Computed values

| Compound | Space group | Functional | Result | lab value |
|---|---|---|---|---|
| Cd17Br32 | R-3 | HSE06 hybrid DFT | calculated electronic band gap 0.65 eV | - |
| hexagonal Ge3Ti5 | P6_3/mcm | r2SCAN meta-GGA | ΔEf -0.75 eV per atom | formation enthalpy = -558.4 kJ/mol, or -0.7234 eV/atom (powder, 298 K, Knudsen effusion mass spectrometry) |